Computed values

With HSE, we obtain for PbV2O6 [#12] a calculated minimum direct band gap of 3.321 eV. Experiment gives PbV2O6 (Pnma) a band gap of 2.6 eV.

Calculations on In4AlSb5 [#160] with r²SCAN yield a calculated minimum direct band gap of 0.410 eV.

With HSE06@PBE, we obtain for Na2KSe3 [#38] a calculated minimum direct band gap of 1.835 eV.

With PBE+D3(BJ), we obtain for MgZn4S5 [#160] (-1.5% equibiaxial strain in (0001)) a calculated minimum direct band gap of 2.187 eV.

With PBE0@PBE, we obtain for RbPb2I5 [#140] (P = 2 GPa) a calculated minimum direct band gap of 3.229 eV.

Calculations on 19H-SiC [P3m1] (+1.5% uniaxial strain along [0001]) with GFN1-xTB (tight binding) yield a calculated minimum direct band gap of 3.038 eV. When unstrained SiC (3C, F-43m) is measured, the smallest direct gap is 6.0 eV (298 K).

With revPBE, we obtain for Al2PAs [#160] a calculated minimum direct band gap of 2.303 eV.

With LDA, we obtain for ZnSiN2 [#166] ([0001]–[11-20] shear strain: +1.8%) a calculated minimum direct band gap of 2.800 eV.

Calculations on MgZnSiGeO6 [#146] with HSE06@PBE yield a calculated minimum direct band gap of 5.263 eV.

Calculations on InGaScAlO6 [R3] (-1% uniaxial strain along [0001]) with LDA yield a calculated minimum direct band gap of 3.047 eV.

Calculations on hexagonal GeSb4Te7 [P-3m1] with rev-vdW-DF2 (remark: doubtful: the gap is so narrow that the bands may be crossed or inverted) yield a calculated minimum direct band gap of 0.118 eV.

With HSEsol, we obtain for Ba2ZrTiO6 [#225] (R3m before relaxation) a calculated minimum direct band gap of 3.794 eV.

Calculations on Pb2TiHfO6 [Amm2] (at 1.5 GPa) with HSE03 yield a calculated minimum direct band gap of 3.150 eV.

Calculations on K2PbSnCl6 [P4/mmm] with GGA-PBE yield a calculated minimum direct band gap of 1.333 eV.

With GGA-PBEsol, we obtain for Ba3La2S6 [#139] a calculated minimum direct band gap of 2.165 eV.

Calculations on Pb2BiTaO6 [#87] with HSE06@PBE yield a calculated minimum direct band gap of 2.814 eV.